When As substituting for O (site 4 of 4) in La2ZnO4 in P-1 (1 in 16) is calculated with RS-DDH, the calculated max. energy gap near EF is 2.352 eV, the calculated highest occupied to lowest unoccupied eigenvalue gap is 2.352 eV, the M_tot per cell is 1 μB and the highest spin moment of any atom is 0.390 μB.
When substitutional Na on the Li site in LiBaOH in P4/nmm (1 in 8) is calculated with HSE06, the calculated max. energy gap near EF is 3.234 eV and the calculated highest occupied to lowest unoccupied eigenvalue gap is 3.234 eV.
In the lab, ZrO2 (P21/c) shows a band gap of 5.5 eV. When baddeleyite (zirconium(IV) oxide) is calculated with r2SCAN+rVV10, the calculated max. energy gap near EF is 4.189 eV and the calculated highest occupied to lowest unoccupied eigenvalue gap is 4.189 eV.
Experimentally, undoped InGaZnO4 (R-3m) has a band gap of 3.5 eV (single crystal). We ran PBEsol on substitutional Ta on the Zn site in indium gallium zinc oxide (InGaZnO4) in R3m (1 in 4) and found that its calculated max. energy gap near EF is 1.065 eV and its calculated highest occupied to lowest unoccupied eigenvalue gap is 0.000 eV.
In experiments on ZnSnO3 (R-3), the band gap is 3.7 eV (powder, optical absorption). When ilmenite-type zinc tin trioxide in R-3 is calculated with PBEsol, the calculated max. energy gap near EF is 1.438 eV and the calculated highest occupied to lowest unoccupied eigenvalue gap is 1.438 eV.
When substitutional Ge on the Si site in K2SiP2 in Ibam (1 in 6) is calculated with HSE06, the calculated max. energy gap near EF is 1.920 eV and the calculated highest occupied to lowest unoccupied eigenvalue gap is 1.920 eV.
When substitutional Pb on the In site in indium pyrosilicate (In2Si2O7) in C2/m (1 in 6) is calculated with GW (G₀W₀@HSE06), the calculated max. energy gap near EF is 2.418 eV and the calculated highest occupied to lowest unoccupied eigenvalue gap is 2.276 eV.
We ran r2SCANh on MoPt7N16 in P1 (close pair) and found that its calculated max. energy gap near EF is 0.413 eV, its calculated highest occupied to lowest unoccupied eigenvalue gap is 0.413 eV, its M_tot per cell is 2 μB and its highest spin moment of any atom is 0.665 μB.